Computed values

Within PBE, ordered GaP<sub>0.75</sub>As<sub>0.25</sub> [P3m1, no. 156] is found to have a length of lattice vector a of 3.925 Å, a c-axis lattice parameter of 12.93 Å, a mass density of 4.300 g/cm^3 and an average distance from each atom to its closest neighbor of 2.401 Å. Within PBE, CoCu [P-3m1, no. 164] is found to have a length of lattice vector a of 2.518 Å, a c-axis lattice parameter of 8.327 Å, a mass density of 8.897 g/cm^3 and an average distance from each atom to its closest neighbor of 2.467 Å. Al<sub>2</sub>B<sub>2</sub>N<sub>3</sub>P [Pmm2, no. 25] (at 0.5 gigapascals) was studied in rev-vdW-DF2, where its length of lattice vector a equals 3.006 Å, its cell parameter along the b axis equals 6.156 Å, its c-axis lattice parameter equals 5.343 Å, its mass density equals 2.495 g/cm^3, its average distance from each atom to its closest neighbor equals 1.605 Å and its minimum first-shell distance around Al equals 1.721 Å. ThCo<sub>3</sub> [R-3m, no. 166] (biaxially strained by +1% in the (0001) plane) was studied in PBEsol, where its length of lattice vector a equals 4.938 Å, its c-axis lattice parameter equals 24.27 Å, its mass density equals 11.92 g/cm^3, its average distance from each atom to its closest neighbor equals 2.522 Å, its minimum first-shell distance around Th equals 2.844 Å and its longest center-to-vertex distance in the Th coordination polyhedron equals 3.353 Å. Measurements on unstrained ThCo3 (rhombohedral, R-3m) find a = 5.03, c = 24.54 Å. Within PBE+U, fresnoite-type Ba<sub>2</sub>VSi<sub>2</sub>O<sub>8</sub> is found to have a length of lattice vector a of 8.592 Å and a c-axis lattice parameter of 5.302 Å. Measurements on it find a = 8.483, c = 5.25 Å (diffraction). Within r2SCAN, Cu12Sn3Sb [Pmm2] (+0.75% biaxial strain in the (001) plane) is found to have a length of lattice vector a of 5.494 Å, a cell parameter along the b axis of 8.583 Å, a c-axis lattice parameter of 4.823 Å, a mass density of 9.058 g/cm^3, an average distance from each atom to its closest neighbor of 2.617 Å and a minimum first-shell distance around Cu of 2.580 Å. Hg<sub>2</sub>Cd<sub>2</sub>S<sub>3</sub>Se [P3m1, no. 156] (biaxially strained by -1.5% in the (11-20) plane) was studied in r2SCAN, where its length of lattice vector a equals 4.197 Å, its c-axis lattice parameter equals 13.59 Å, its mass density equals 6.317 g/cm^3, its average distance from each atom to its closest neighbor equals 2.563 Å, its minimum first-shell distance around S equals 2.547 Å and its longest center-to-vertex distance in the S coordination polyhedron equals 2.574 Å. Li<sub>2</sub>MgMn<sub>3</sub>O<sub>8</sub> [R-3m, no. 166] was studied in PBEsol, where its length of lattice vector a equals 5.705 Å, its c-axis lattice parameter equals 14.51 Å, its mass density equals 4.033 g/cm^3, its average distance from each atom to its closest neighbor equals 1.909 Å, its minimum first-shell distance around Mn equals 1.889 Å and its longest center-to-vertex distance in the Mn coordination polyhedron equals 1.935 Å. ordered InBr<sub>0.5</sub>I<sub>0.5</sub> [Cm, no. 8] (biaxially strained by +1% in the (001) plane) was studied in LDA, where its length of lattice vector a equals 15.27 Å, its cell parameter along the b axis equals 4.591 Å, its c-axis lattice parameter equals 12.85 Å, its mass density equals 5.795 g/cm^3, its average distance from each atom to its closest neighbor equals 3.069 Å and its minimum first-shell distance around Br equals 2.978 Å. A two-dimensional crystal of BiI<sub>3</sub> (bismuth triiodide) was studied in PBE, where its length of lattice vector a equals 7.828 Å, its average distance from each atom to its closest neighbor equals 3.120 Å and its vertical distance between the top and bottom atoms equals 3.647 Å. polar orthorhombic hafnium oxide [Pca2<sub>1</sub>, no. 29] (biaxially strained by +1.2% in the (001) plane) was studied in PBEsol, where its length of lattice vector a equals 5.267 Å, its cell parameter along the b axis equals 5.058 Å, its c-axis lattice parameter equals 4.984 Å, its mass density equals 10.53 g/cm^3, its average distance from each atom to its closest neighbor equals 2.063 Å and its minimum first-shell distance around Hf equals 2.037 Å. Experiment gives unstrained HfO2 (phase not stated) a density of 10.2 g/cm³. Within PBE, Co<sub>2</sub>PI [P-6m2, no. 187] (at 15 gigapascals) is found to have a length of lattice vector a of 3.272 Å, a c-axis lattice parameter of 6.164 Å, a mass density of 8.012 g/cm^3, an average distance from each atom to its closest neighbor of 2.339 Å, a minimum first-shell distance around P of 2.224 Å and a longest center-to-vertex distance in the P coordination polyhedron of 2.224 Å. Within PBEsol, W3Hf5Si6Ge2 [Pmm2] (-2.4% uniaxial strain along [010]) is found to have a length of lattice vector a of 3.257 Å, a cell parameter along the b axis of 7.910 Å, a c-axis lattice parameter of 10.25 Å, a mass density of 11.05 g/cm^3, an average distance from each atom to its closest neighbor of 2.616 Å and a minimum first-shell distance around Ge of 2.580 Å. Ba<sub>5</sub>Bi<sub>3</sub> [P6<sub>3</sub>/mcm, no. 193] ([1-100] axis strained uniaxially by -1%) was studied in PBEsol, where its length of lattice vector a equals 10.10 Å, its c-axis lattice parameter equals 7.807 Å, its mass density equals 6.283 g/cm^3, its average distance from each atom to its closest neighbor equals 3.526 Å, its minimum first-shell distance around Bi equals 3.466 Å and its longest center-to-vertex distance in the Bi coordination polyhedron equals 4.504 Å. Experimentally, unstrained Ba5Bi3 (Mn5Si3 type, P63/mcm) has a = 10.13, c = 7.79 Å (X-ray diffraction) and a density of 6.31 g/cm³ (X-ray diffraction). Within PBE, MgCr<sub>2</sub>O<sub>4</sub> (magnesium chromite) [Cmc2<sub>1</sub>, no. 36] ([001] axis strained uniaxially by +1%) is found to have a length of lattice vector a of 2.914 Å, a cell parameter along the b axis of 9.359 Å, a c-axis lattice parameter of 9.861 Å, a mass density of 4.749 g/cm^3, an average distance from each atom to its closest neighbor of 1.998 Å and a minimum first-shell distance around O of 1.978 Å. Experimentally, unstrained MgCr2O4 (picrochromite, spinel, Fd-3m) has a density of 4.415 g/cm³ (299 K, X-ray diffraction). LiPd<sub>2</sub>Sn [Fm-3m, no. 225] was studied in r2SCAN, where its length of lattice vector a equals 6.297 Å, its mass density equals 9.005 g/cm^3 and its average distance from each atom to its closest neighbor equals 2.727 Å. In experiments on it, a = 6.264 Å (Heusler L21, 300 K, powder XRD). Within PBE, BaPbHf<sub>2</sub>O<sub>6</sub> [P4/mmm, no. 123] (at 5 gigapascals) is found to have a length of lattice vector a of 4.146 Å, a c-axis lattice parameter of 8.287 Å, a mass density of 9.297 g/cm^3, an average distance from each atom to its closest neighbor of 2.240 Å and an average of the 12 shortest interatomic distances from the Pb site of 2.928 Å. GeP<sub>3</sub> (germanium triphosphide) [R-3m, no. 166] (at 2 gigapascals) was studied in PBE, where its length of lattice vector a equals 7.063 Å, its c-axis lattice parameter equals 9.787 Å, its mass density equals 3.901 g/cm^3, its average distance from each atom to its closest neighbor equals 2.292 Å and its average of the 6 shortest interatomic distances from the Ge site equals 2.637 Å. When GeP3 (R-3m) at ambient pressure is measured, a = 7.05, c = 9.932 Å (diffraction). HfPtSi2 [Pmn21] (-1.5% biaxial strain in the (100) plane) was studied in PBE, where its length of lattice vector a equals 4.177 Å, its cell parameter along the b axis equals 5.683 Å, its c-axis lattice parameter equals 5.213 Å, its mass density equals 11.53 g/cm^3, its average distance from each atom to its closest neighbor equals 2.594 Å and its minimum first-shell distance around Si equals 2.550 Å. TaWMo4P6 [Pmm2] (-0.8% biaxial strain in the (010) plane) was studied in PBEsol, where its length of lattice vector a equals 3.191 Å, its cell parameter along the b axis equals 9.664 Å, its c-axis lattice parameter equals 5.535 Å, its mass density equals 9.091 g/cm^3, its average distance from each atom to its closest neighbor equals 2.438 Å and its minimum first-shell distance around P equals 2.429 Å. Within PBEsol, a two-dimensional crystal of BiSbSeTe<sub>2</sub> is found to have a length of lattice vector a of 4.217 Å, an average distance from each atom to its closest neighbor of 2.962 Å, a vertical distance between the top and bottom atoms of 7.298 Å, a minimum first-shell distance around Te of 2.978 Å and a longest center-to-vertex distance in the Te coordination polyhedron of 3.219 Å. Within PBEsol, ordered InP<sub>0.4</sub>As<sub>0.6</sub> [R3m, no. 160] is found to have a length of lattice vector a of 4.248 Å, a c-axis lattice parameter of 51.99 Å, a mass density of 5.277 g/cm^3, an average distance from each atom to its closest neighbor of 2.582 Å, a minimum first-shell distance around P of 2.550 Å and a longest center-to-vertex distance in the P coordination polyhedron of 2.579 Å. In2ScAlN4 [Cm] (-1% uniaxial strain along [100]) was studied in r2SCAN, where its length of lattice vector a equals 12.34 Å, its cell parameter along the b axis equals 3.421 Å, its c-axis lattice parameter equals 5.924 Å, its mass density equals 5.351 g/cm^3, its average distance from each atom to its closest neighbor equals 2.008 Å and its minimum first-shell distance around Sc equals 2.049 Å. Within PBE+D3(BJ), Se (selenium) [P3<sub>1</sub>21, no. 152] (biaxially strained by +2% in the (0001) plane) is found to have a length of lattice vector a of 4.138 Å, a c-axis lattice parameter of 5.078 Å, a mass density of 5.223 g/cm^3, an average distance from each atom to its closest neighbor of 2.433 Å, a minimum first-shell distance around Se of 2.433 Å and a longest center-to-vertex distance in the Se coordination polyhedron of 2.433 Å. Experimentally, unstrained Se (P3121) has a density of 4.82 g/cm³ (298 K). Experimentally, unstrained Se (hexagonal, P3121) has a = 4.366, c = 4.959 Å (298 K). Within PBEsol, IrPtGeSi [P2<sub>1</sub>/m, no. 11] is found to have a length of lattice vector a of 5.452 Å, a cell parameter along the b axis of 3.614 Å, a c-axis lattice parameter of 6.165 Å, a mass density of 13.34 g/cm^3, an average distance from each atom to its closest neighbor of 2.425 Å and an angle β between the conventional lattice vectors a and c of 90.60 °. Within rev-vdW-DF2, Sn<sub>2</sub>Ge<sub>2</sub>SSe<sub>3</sub> [Pm, no. 6] (at 2 gigapascals) is found to have a length of lattice vector a of 4.350 Å, a cell parameter along the b axis of 3.948 Å, a c-axis lattice parameter of 10.96 Å, a mass density of 5.752 g/cm^3, an average distance from each atom to its closest neighbor of 2.630 Å and a minimum first-shell distance around Se of 2.585 Å. Within PBEsol, Ga<sub>6</sub>AlAs<sub>6</sub>Sb [Cm, no. 8] (at 4 gigapascals) is found to have a length of lattice vector a of 13.25 Å, a cell parameter along the b axis of 4.000 Å, a c-axis lattice parameter of 11.99 Å, a mass density of 5.340 g/cm^3, an average distance from each atom to its closest neighbor of 2.432 Å and a minimum first-shell distance around Al of 2.411 Å. Within PBE+D3(BJ), orthorhombic TiMo₂ReS₈ [Imm2, No. 44] (-0.5% uniaxial strain along [100]) is found to have a length of lattice vector a of 3.140 Å, a cell parameter along the b axis of 23.86 Å, a c-axis lattice parameter of 5.513 Å, a mass density of 5.487 g/cm^3, an average distance from each atom to its closest neighbor of 2.387 Å and a minimum first-shell distance around Ti of 2.381 Å. Al<sub>2</sub>NP [R3m, no. 160] (biaxially strained by +1.2% in the (0001) plane) was studied in PBEsol, where its length of lattice vector a equals 3.487 Å, its c-axis lattice parameter equals 17.33 Å, its mass density equals 2.702 g/cm^3, its average distance from each atom to its closest neighbor equals 2.034 Å, its minimum first-shell distance around P equals 2.259 Å and its longest center-to-vertex distance in the P coordination polyhedron equals 2.343 Å. Within PBE, Y<sub>3</sub>Si<sub>6</sub>N<sub>11</sub> [P4bm, no. 100] (at 3 gigapascals) is found to have a length of lattice vector a of 9.893 Å, a c-axis lattice parameter of 4.852 Å, a mass density of 4.121 g/cm^3, an average distance from each atom to its closest neighbor of 1.815 Å, a minimum first-shell distance around N of 1.677 Å and a longest center-to-vertex distance in the N coordination polyhedron of 1.755 Å. Within PBE, PbHfS3 [Pnma] (-1% uniaxial strain along [010]) is found to have a length of lattice vector a of 9.343 Å, a cell parameter along the b axis of 3.750 Å, a c-axis lattice parameter of 14.21 Å, a mass density of 6.429 g/cm^3, an average distance from each atom to its closest neighbor of 2.580 Å and a minimum first-shell distance around S of 2.516 Å. Experimentally, PbHfS3 (Pnma) has a = 8.988, b = 3.739, c = 13.924 Å (diffraction, on the paper's own axes). Experimentally, unstrained PbHfS3 (orthorhombic, Pnma) has a density of 6.84 g/cm³ (X-ray density). Ge3Si3N8 [P-6] (-0.75% biaxial strain in the (0001) plane) was studied in PBE, where its length of lattice vector a equals 7.827 Å, its c-axis lattice parameter equals 3.024 Å, its mass density equals 4.287 g/cm^3, its average distance from each atom to its closest neighbor equals 1.769 Å, its minimum first-shell distance around N equals 1.735 Å and its longest center-to-vertex distance in the N coordination polyhedron equals 1.860 Å.